## Mg5Rh6Bi(010) in #65, 19.8 Å film
HSE06 results
work function Φ: 4.23 eV

## VMoMn4 in F-43m, Ti substituting for Mn, 1 in 16
r2SCAN results
a-axis length: 6.618 Å
mean dopant-site bond length (CN = 6): 2.400 Å
ΔV_atom/V_atom: 1.948 %

## Zr6SiSb2 in #189
PET-MAD-S 1.6 (machine-learned potential) results
min. optical phonon freq. at Γ (imag. as negative): 98.21 cm-1

## LiPoO2Br(001) in #11, 14.3 Å film
HSE06 results
IP: 6.52 eV

## ThPtAl(10-10) in #189, 12.5 Å film
HSE06 results
remark: doubtful: it includes the strain energy of another functional's geometry
surface energy γ: 1.62 J m-2

## Sr4PbSe5 in I4/m, (100) surface, 14.7 Å film
PBEsol results
surface energy γ: 0.50 J m-2

## indium vanadate-I, Ge_{O} (site 4 of 5), 1 in 16
PBEsol results
total spin magnetic moment of the cell: 2 Bohr magnetons

## Rh2AgSn2(101) in #127, 11.4 Å film
HSE06 results
calculated energy gap: 0.00 eV

## ScVO3(11-20) in #148, 10.3 Å film
HISS results
maximum atom-resolved spin moment: 2.093 Bohr magnetons

## Y5ScCu4 in #123, Sc_{Cu}⁰ (site 1 of 2), 40-atom cell
LDA results
DOS near EF (about ±0.4 eV): 1.074 states/eV per atom

## Li2SiO3 in Cmc21, B substituting for Si, 1 in 6
PET-OMat-S+D3(BJ) (machine-learned potential) results
ΔE_sub: 3.31 eV

## PtPdNi2(11-20) in #160, 8.0 Å film
PBEsol results
net magnetic moment μ: 0.56 μB/atom

## Sc3Hf2ZrN6 in C2/m, neutral Sc-on-Hf antisite, 36-atom cell
LDA results
DOS near EF (about ±0.4 eV): 0.218 states/eV per atom

## TiVMo2N4 in #187
PBEsol+DMFT results
largest long-lived d-shell local moment in the paramagnetic state: 0.139 Bohr magnetons
largest instantaneous d-electron local moment: 1.680 Bohr magnetons
quasiparticle mass enhancement factor m*/mb: 1.169

## Sr4Pd8BiSb3 in #42
vdW-DF-C09 results
remark: doubtful: it includes the strain energy of another functional's geometry
ΔEf: -0.71 eV/atom

## PtAu in #194
PBEsol results
ΔEf: 0.04 eV/atom

## Cu2InAlSSe3 in P1, neutral Cu-on-Al antisite, 40-atom cell
PBEsol results
calculated energy gap between occupied and unoccupied states: 0.000 eV

## Hf3Ta2NbC6 in P-3m1
r2SCAN+D3(BJ)+SOC results
DOS near EF (about ±0.4 eV): 0.267 states/eV per atom

## Mo3Cr4 in #139
PET-OMat-S (machine-learned potential) results
V/N: 13.5 A^3/atom

## Ti2GaN in P63/mmc, Hg substituting for Ga, 1 in 8
r2SCAN results
ΔE_sub: 0.98 eV

## Cu3PSe4 in I-42m, As substituting for P, 1 in 4
HSE06 results
calculated largest spacing between adjacent energy levels near the Fermi level: 0.887 eV
calculated energy gap between occupied and unoccupied states: 0.887 eV
experiment: undoped Cu3PSe4 (Pmn21): band gap = 1.35 eV (optical band gap)

## BiSbOS2 in Cm
PBEsol results
V/N: 21.8 A^3/atom

## LiCdPSe4 in I-4, (100) surface, 6.2 Å film
HSE06 results
average distance from each atom to its closest neighbor: 2.287 Å
film thickness t from the outermost nuclear positions: 5.841 Å
minimum distance between any two atoms: 2.129 Å

## Ca2AgGaN(001) in #11, 22.1 Å film
r2SCAN results
average distance from each atom to its closest neighbor: 2.330 Å
film thickness t from the outermost nuclear positions: 19.77 Å
minimum distance between any two atoms: 1.922 Å

## β-Ga2Se3 in Cc, In substituting for Ga (site 2 of 2), 1 in 12
PET-OMat-S+D3(BJ) (machine-learned potential) results
ΔE_sub: 0.24 eV

## SrTcO3, (110)-cut slab, about 10 Å thick (on the ordered crystal's own axes), with S for the outermost O
WC results
calculated Eg^dir: 0.524 eV

## Ta2W2VC5(110) in #139, 8.7 Å film
HSE06 results
DOS near EF (about ±0.2 eV): 0.354 states/eV per atom

## Sc5NiAg4 in #123
PET-OMat-S (machine-learned potential) results
min. optical phonon freq. at Γ (imag. as negative): 45.11 cm-1

## Y2Ga2Se(11-20) in #166, 6.1 Å film
HSE06 results
DOS near EF (about ±0.2 eV): 0.529 states/eV per atom

## CsCl-type CaHg in Pm-3m, (110) surface, 13.1 Å film
rev-vdW-DF2 results
surface energy γ: 0.70 J m-2

## Ru2ZnAl3(101) in #123, 11.7 Å film
HSE06 results
remark: doubtful: it includes the strain energy of another functional's geometry
surface energy γ: 2.41 J m-2

## CrIr2Rh in I-4m2, neutral Ir vacancy (site 1 of 2), 32-atom cell, from the pure elements
vdW-DF-cx results
remark: doubtful: it includes the strain energy of another functional's geometry
formation energy: 2.86 eV